When the Cs-Au-Bi compound Cs₂AuBi (Cmcm) (+3% biaxial strain in the (001) plane, other dimensions held) is calculated with DD-RSH-CAM, the computed smallest direct gap is 1.268 eV. When indium aluminum nitride (In₂Al₃N₅) (C2/m) is calculated with GW (G₀W₀@r2SCAN), the computed smallest direct gap is 3.402 eV. When Cl (Cmce) is calculated with GW (G₀W₀@HSE06), the computed smallest direct gap is 7.093 eV. When Li2HgGeS2Se2 (Fmm2) (+1% biaxial strain in the (001) plane) is calculated with DFT (PBEsol), the computed smallest direct gap is 1.062 eV. When In₂Ga₄Te₃S₃ (Cm) (+4.5% shear strain between [010] and [001]) is calculated with r2SCAN+D3(BJ), the computed smallest direct gap is 1.513 eV. We ran DFT (r2SCAN) on Al2BNP2 (Cm) (on the lattice of Ga2BNP2) and found that its computed smallest direct gap is 0.795 eV. We ran HISS on C₁₂H₄F₄Cl₂O₂ (P-1) and found that its computed smallest direct gap is 2.966 eV. When indium aluminum antimonide (In₃AlSb₄) (Amm2) (on the lattice of Ga3AlSb4) is calculated with DFT (PBEsol), the computed smallest direct gap is 0.813 eV. We ran TASK on tin oxide (SnO₂) (Fd-3m) and found that its computed smallest direct gap is 3.622 eV. Measurements on SnO2 (rutile, P42/mnm) find a band gap of 3.5 eV. We ran DFT-LDA on calcium scandium oxide (Ca₂Sc₂O₅) (C2/m) and found that its computed smallest direct gap is 3.409 eV. We ran hybrid DFT (HSE06) on indium niobium oxide (InNbO₄) (P2/c) (-2% biaxial strain in the (001) plane) and found that its computed smallest direct gap is 5.126 eV, its strain energy per atom is 9.685 meV atom⁻¹ and its average in-plane stress (tensile positive) is -6.276 GPa. We ran GFN1-xTB (tight binding) on Cu₂ZnBr₂I₂ (P1) and found that its computed smallest direct gap is 2.820 eV. We ran rev-vdW-DF2 on Ge₂SSe (Pmn2₁) (-0.8% biaxial strain in the (010) plane) and found that its computed smallest direct gap is 0.961 eV. In experiments on unstrained Ge2SSe (alloy, Pnma), the smallest direct gap is 1.38 eV (polarised absorption and photoreflectance). When C₄H₈N₂O₂Se (P-1) (+3% uniaxial strain along [010]) is calculated with HSE06+D3, the computed smallest direct gap is 3.561 eV and the σ (uniaxial, tension positive) is 0.236 GPa. When HfOI₂ (R3m) (at 1.5 GPa) is calculated with HSE06+D3, the computed smallest direct gap is 1.861 eV and the median optical transition energy is 6.361 eV. We ran HSE12 on RbUO₃Cl (P2₁/m) and found that its computed smallest direct gap is 4.403 eV.